DFT results

[PBEsol] hafnium triselenide, atomically thin sheet: ionization energy = 5.18 eV
[PBEsol] Re2AuKO8 (space group I-4, #82): formation energy = -1.44 eV/atom
[r2SCAN] WTaGe2 (space group R-3m, #166) (remark: doubtful: it includes the strain energy of another functional's geometry): formation energy = 0.51 eV/atom
[r2SCAN] BaAl4 (space group I4/mmm), at 2 GPa: density of states within about 0.2 eV of the Fermi level = 0.243 states/eV per atom
[PBEsol] CrMoO6 (space group Pmm2): volume = 13.8 Å³/atom
[LDA] ReTaS4 (space group P-6m2, #187) (remark: doubtful: it includes the strain energy of another functional's geometry): formation energy = -0.87 eV/atom
[PET-MAD-S 1.6+D3(BJ) (machine-learned potential)] ordered WS0.5Se1.5 (space group P3m1, #156), [1-100] axis strained uniaxially by +0.75%: volume = 20.1 Å³/atom
[HSE06] rutile MgF2 (space group P42/mnm): theoretical band gap = 9.09 eV; vs experiment: band gap 12.4 eV (reflectance)
[PBE] Sn3As4 (space group P63/m, #176): volume = 33.7 Å³/atom
[PBE+U] BaNi2Cr2O8 (space group P1): lattice constant a = 5.054 Å, lattice constant b = 5.061 Å, lattice constant c = 8.137 Å
[PW91] BiMgK (space group P4/nmm, #129): volume = 34.5 Å³/atom
[PBEsol] 2H-carborundum (space group P63mc, #186): theoretical smallest direct gap = 3.859 eV; vs experiment: SiC (cubic, F-43m): smallest direct gap 6.0 eV (300 K)
[PBEsol] Co2NiCu2 (space group Imm2), +1% biaxial strain in the (010) plane: density of states within about 0.2 eV of the Fermi level = 1.091 states/eV per atom, spin polarisation near the Fermi level = -69.17 %, largest spin moment on one atom = 1.627 μB, energy relative to the unstrained cell = 1.426 meV/atom, mean in-plane stress, positive in tension = 2.148 GPa
[rev-vdW-DF2] AlGaBN3 (space group P3m1, #156): theoretical smallest direct gap = 0.846 eV
[LDA] zinc(II) oxide (space group F-43m, #216), (111) in-plane biaxial strain of +1.5%: theoretical band gap = 0.57 eV; vs experiment: unstrained ZnO (zinc blende, F-43m): band gap 3.27 eV
[HSE06] lithium chloride (space group P63mc, #186): theoretical band gap = 7.34 eV; vs experiment: LiCl (rock salt, Fm-3m): band gap 9.4 eV (mostly low-temperature values)
[optB86b-vdW] NiPdGeSi (space group Pmm2, #25), at 4.5 GPa: volume = 13.5 Å³/atom
[PBE] Sn4Cu (space group Ccce, #68), (010) in-plane biaxial strain of -1.5%: theoretical band gap = 0.00 eV
[PET-MAD-S 1.6 (machine-learned potential)] Rb2Cs2Cl3Br (space group P4mm, #99), (100) in-plane biaxial strain of +1.6%: energy relative to the unstrained cell = 1.754 meV/atom, mean in-plane stress, positive in tension = 0.478 GPa
[PBE] CuInO3 (space group R3m): theoretical band gap = 0.00 eV
[LDA] wurtzite magnesium telluride, (0001) in-plane biaxial strain of +1%: energy relative to the unstrained cell = 1.152 meV/atom, mean in-plane stress, positive in tension = 0.596 GPa
[r2SCAN] ScNa3F2Cl4 (space group I4/mmm, #139): density = 1.637 g/cm³, mean distance to the nearest neighbour = 2.347 Å, lattice constant a = 8.584 Å, lattice constant c = 8.087 Å, mean distance from the Cl site to its 3 nearest neighbours = 2.631 Å
[PET-MAD-S 1.6 (machine-learned potential)] Ge3N4 (space group P31c): bulk modulus = 180 GPa; vs experiment: bulk modulus 178 GPa (α)
[PET-OMat-S+D3(BJ) (machine-learned potential)] CdBeSeTe (space group Pmm2): volume = 24.8 Å³/atom